Calculated properties

At the HSE06@PBE level, ilmenite MgSnO$_{3}$ (R$\bar{3}$-ordered, unlike-pair fraction 25%) shows a calculated band gap of 4.40 eV. Measurements on MgSnO3 (phase not stated) find an optical gap of 3.38 eV (film, direct allowed, spray-deposited from 1:1 Mg:Sn solution, annealed at 500 C, Tauc plot).
According to HSE06@PBE, lithium gallium sulfide (LiGaS$_{2}$) (space group Pca2$_{1}$) has a calculated band gap of 3.28 eV. In experiments on LiGaS2 (orthorhombic Pna21), the band gap is 4.15 eV (single crystal, optical absorption).
At the DFT (r2SCAN) level, titanium zirconium oxide (TiZrO$_{4}$) (space group Cmmm) shows a calculated band gap of 2.49 eV. Experimentally, TiZrO4 (alloy, Pbcn) has a band gap of 3.65 eV (diffuse reflectance at room temperature).
At the DFT (LDA) level, SnMoS$_{2}$Se$_{2}$ (space group P3m1) ((0001) in-plane biaxial strain of +0.8%) shows a calculated band gap of 0.00 eV.
According to hybrid DFT (HSE06), 2H-InAs ((0001) in-plane biaxial strain of -1%) has a calculated band gap of 0.53 eV. Experimentally, InAs (wurtzite, P63mc) has a band gap of 0.44 eV (nanostructure, 300 K, polarized photocurrent spectroscopy).
At the DFT-PBE level, zirconium nickel silicide (ZrNiSi$_{4}$) (space group R$\bar{3}$m) (cell parameters taken from TiNiSi$_{4}$) shows a calculated band gap of 0.00 eV.
At the DFT-PBE level, SnGeSe$_{2}$ (space group R$\bar{3}$m) (ε = +3.6% along [11$\bar{2}$0], all other strain components zero) shows a calculated band gap of 0.00 eV.
At the WC level, Ti$_{2}$AlC MAX phase shows a calculated band gap of 0.00 eV. In experiments on Ti2AlC (P63/mmc), the band gap is 0 eV (MAX phase, a metal, no gap).
According to r²SCAN+D4, In$_{2}$BSb$_{3}$ (space group Imm2) (+1.2% uniaxial deformation along [001]) has a calculated band gap of 0.00 eV.
According to PBE0@PBE, SnHf3O8 (space group P3m1) (+1.5% biaxial strain in the (0001) plane) has a calculated band gap of 6.33 eV.
At the DFT-PBEsol level, FeTaO$_{2}$S$_{2}$ (space group P2/m) shows a calculated band gap of 0.00 eV.
At the hybrid DFT (HSE06) level, KScSTe (space group R3m) shows a calculated band gap of 1.56 eV.
At the rev-vdW-DF2 level, NbMoSe$_{3}$S (space group P3m1) ((0001) in-plane biaxial strain of -3%) shows a calculated band gap of 0.00 eV.
According to HSE06@PBE, ordered In0.5Ga0.5AlSe3 (space group Cm, monoclinic) (biaxially strained by +2.4% in the (001) plane, cell otherwise fixed) has a calculated band gap of 1.96 eV.
At the PBE+D3(BJ) level, Sr-åkermanite (Sr2MgSi2O7) (space group P-421m) shows a calculated band gap of 4.64 eV. As measured, it has an optical gap of 7.29 eV (powder, 10 K, host exciton peak in synchrotron VUV excitation spectrum).
At the hybrid DFT (HSE06) level, Ba2ZrTiO6 (space group P4mm) shows a calculated band gap of 3.26 eV. Experiment gives Ba2ZrTiO6 (alloy, Pm-3m) a band gap of 3.3 eV (diffuse reflectance).